Computed values

Calculations on Re2AuGa (#123) with LAK yield a formation energy per atom of 0.59 eV per atom.

With DFT (LDA), we obtain for Hf3ZrSe8 (#2) (remark: doubtful: it includes the strain energy of another functional's geometry) an energy per atom referenced to the C2/m atomic arrangement of 0.051 meV atom⁻¹.

With GFN1-xTB (tight binding), we obtain for B2NP (#160) (remark: without LO-TO splitting) an ω_max(Γ) of 953 cm⁻¹.

Calculations on Al3In2N5 (R-3m) with HSEsol yield a theoretical bandgap of 3.27 eV.

Calculations on a nanosheet of CoCl2 (uniaxial ε = +1% along the shortest lattice translation) with DFT-PBE yield a mean NN distance of 2.434 Å, a z_max − z_min of the atomic positions of 2.646 Å, a d_min(Cl–first shell) of 2.434 Å, a longest Cl–X distance (X = first-shell neighbor) of 2.449 Å and a transverse in-plane strain ε_trans of -0.484 %.

With vdW-DF, we obtain for LiCuH2 (#123) a formation energy per atom of -0.10 eV per atom.

With DFT-PBEsol, we obtain for ScIn4GaN6 (C2/m) (-2.4% biaxial strain in the (001) plane, other dimensions held) a strain energy of 21.05 meV atom⁻¹ and a mean in-plane normal stress in the tension-positive convention of -12.35 GPa.

Calculations on GeSiS4 (#82) (+1.2% strain applied along the [110] axis) with RPBE yield an atomic volume of 26.2 Å3/atom.

With DFT-PBEsol, we obtain for MnRh2Lu (#225) a mass density of 11.51 g/cm^3, a mean NN distance of 2.733 Å, a lattice parameter along the a axis of 6.311 Å and an average distance from the Lu site to its 8 nearest neighbors of 2.733 Å.

Calculations on YLuSi2O7 (#5) (+1.6% strain applied along the [001] axis) with HSE06@PBE yield a theoretical minimum direct band gap of 6.674 eV.

Calculations on SnP3 (#166) with PET-MAD-S 1.6 (machine-learned potential) (remark: without LO-TO splitting) yield an ω_max(Γ) of 388 cm⁻¹.

When InF3 (R-3c) is measured, the volume is 15.19 Å³/atom (diffraction). With DFT (r2SCAN), we obtain for InF3 (Fm-3m) an atomic volume of 9.8 Å3/atom.

Calculations on BiSb (#160) (biaxial ε∥ = +3%, (11-20) plane) with PET-OMat-S (machine-learned potential) yield a frequency of the lowest Γ-point optical mode (negative values denote imaginary frequencies) of 99.56 cm⁻¹.

Calculations on CsGeCl3 (#160) with r2SCAN+rVV10 yield a theoretical minimum direct band gap of 1.965 eV.

With DFT-PBE, we obtain for Si3Ge2C3 (Cmm2) a theoretical bandgap of 0.00 eV.

With MACE-MPA-0 (machine-learned potential), we obtain for Pb2ZrTiO6 (#25) (relaxed from a Pmm2 structure) a formation energy per atom of -2.52 eV per atom.